* wurtzite CdTe (P63mc): PBE lattice parameter a 4.676 Å, cell parameter along the c axis 7.664 Å, mass density 5.492 g/cc, average nearest-neighbor distance 2.866 Å, Te–neighbour distance averaged over the 4 closest atoms 2.867 Å; vs lab value: a = 4.57, c = 7.47 Å, density 5.9 g/cm³ (wurtzite, 300 K)